At the r²SCAN level, monoclinic Ti5VC3 (space group C2/m) shows a largest local moment of 0.05 μ_B, a spontaneous magnetization of 0.03 T and a spin polarization ratio at the Fermi energy (absolute value) of 29 %.
At the r²SCAN level, tetragonal InRuO4 (space group I41md) shows a largest local moment of 1.39 μ_B, a spontaneous magnetization of 0.00 T and a ferromagnetic stabilization energy relative to the lowest competing magnetic order of -114 meV per magnetic atom.
At the r²SCAN level, Mg31WC48 (space group Cm) shows a largest local moment of 0.76 μ_B, a spontaneous magnetization of 0.00 T and a ferromagnetic stabilization energy relative to the lowest competing magnetic order of -2 meV per magnetic atom.
According to r²SCAN, hexagonal Yb2Fe3O7 (space group P63/mmc) has a largest local moment of 3.71 μ_B, a spontaneous magnetization of 0.00 T, a spin polarization ratio at the Fermi energy (absolute value) of 0.00 % and a ferromagnetic stabilization energy relative to the lowest competing magnetic order of -62 meV per magnetic atom.
According to r²SCAN, Ge2IrSi21O48 (space group C2) (remark: the magnetic order is undecided) has a largest local moment of 0.39 μ_B, a spontaneous magnetization of 0.01 T and a ferromagnetic stabilization energy relative to the lowest competing magnetic order of 0.0 meV per magnetic atom.
According to r2SCAN+rVV10, 2H-tantalum(IV) selenide has a largest local moment of 0.40 μ_B, a spontaneous magnetization of 0.00 T and a ferromagnetic stabilization energy relative to the lowest competing magnetic order of -23 meV per magnetic atom.
According to r²SCAN, monoclinic MnCo3B4 (space group P21/m) has a largest local moment of 2.07 μ_B, a spontaneous magnetization of 0.00 T, a spin polarization ratio at the Fermi energy (absolute value) of 0.00 % and a ferromagnetic stabilization energy relative to the lowest competing magnetic order of -24 meV per magnetic atom. When Co0.75Mn0.25B (alloy, Pnma) is measured, the saturation moment per atom is 0.2646 μB (VSM).
At the r²SCAN level, Y3Si2 (space group P4/mbm) (remark: the magnetic order is undecided) shows a largest local moment of 0.12 μ_B, a spontaneous magnetization of 0.07 T and a spin polarization ratio at the Fermi energy (absolute value) of 16 %.
At the r2SCAN+U level, triclinic Y16Mo15PoO48 (space group P-1) shows a largest local moment of 1.72 μ_B, a spontaneous magnetization of 0.05 T and a ferromagnetic stabilization energy relative to the lowest competing magnetic order of -51 meV per magnetic atom.
At the r²SCAN level, Ca2FeReO6 (space group P21/c) shows a largest local moment of 3.73 μ_B, a spontaneous magnetization of 0.31 T, a spin polarization ratio at the Fermi energy (absolute value) of 100 % and a ferromagnetic stabilization energy relative to the lowest competing magnetic order of 29 meV per magnetic atom. As measured, Ca2FeReO6 (P21/c) has an ordered moment of 4 μB (for Fe, give or take 0.2, in one of two coexisting monoclinic phases, at 2 K, by neutron diffraction, on a powder) and a saturation moment per atom of 0.312 μB (polycrystal, 4 K, extraction magnetometry at 30 T).
According to r²SCAN, ReAl2 (space group Fddd) (remark: the magnetic order is undecided) has a largest local moment of 0.40 μ_B, a spontaneous magnetization of 0.14 T, a spin polarization ratio at the Fermi energy (absolute value) of 25 % and a ferromagnetic stabilization energy relative to the lowest competing magnetic order of 5 meV per magnetic atom.
At the r2SCAN+U level, BaLa8CoSi6O26 (space group P3) (remark: the magnetic order is undecided) shows a largest local moment of 2.69 μ_B, a spontaneous magnetization of 0.06 T and a ferromagnetic stabilization energy relative to the lowest competing magnetic order of 0.0 meV per magnetic atom.